First-principles data

With r2SCAN meta-GGA, we obtain for Hf2Sn [#62] a net magnetic moment μ of 0.00 μB/atom.
With r2SCAN meta-GGA, we obtain for Li9Ta11N16 [R-3m] a net magnetic moment μ of 0.00 μB/atom.
With r2SCAN meta-GGA, we obtain for LaNi4Ru [Cmmm] a net magnetic moment μ of 0.53 μB/atom.
Calculations on GaAl3O6 [#2] with r2SCAN meta-GGA yield a net magnetic moment μ of 0.00 μB/atom.
With r2SCAN+rVV10, we obtain for GdAg4Cu4In3Ga4Se16 [P-4] (remark: the magnetic order is undecided) a net magnetic moment μ of 0.22 μB/atom.
Calculations on Cd2Zn4(NH2)3F9 [#36] with HSE06 hybrid DFT yield a net magnetic moment μ of 0.00 μB/atom.
Calculations on Ag2W2O7 [#2] with r2SCAN meta-GGA yield a net magnetic moment μ of 0.00 μB/atom.
With r2SCAN meta-GGA, we obtain for NbMoFeCoSi2 [#31] a net magnetic moment μ of 0.00 μB/atom.
With HSE06 hybrid DFT, we obtain for RhSn12Ge3O31Cl [#42] a net magnetic moment μ of 0.00 μB/atom.
Calculations on Fe2MnGe [P21/m] with r2SCAN meta-GGA yield a net magnetic moment μ of 2.14 μB/atom. In experiments on Fe2MnGe (hexagonal DO19, P63/mmc), the saturation moment per atom is 1.255 μB (5 K, vibrating sample magnetometry).
Calculations on MgGaS2Cl [#164] with r2SCAN+rVV10 yield a net magnetic moment μ of 0.00 μB/atom.
With HSE06 hybrid DFT, we obtain for Ca2Ge7O16 [#117] a net magnetic moment μ of 0.00 μB/atom.